DFT results

## In4As3Sb (space group #160), biaxial ε∥ = -1%, (0001) plane
PBEsol results
mean atomic volume: 29.3 A^3/atom

## C16 Zr2Ni (space group I4/mcm)
PET-OMat-S (machine-learned potential) results
mean atomic volume: 18.5 A^3/atom
observed: volume 18.47 Å³/atom (diffraction)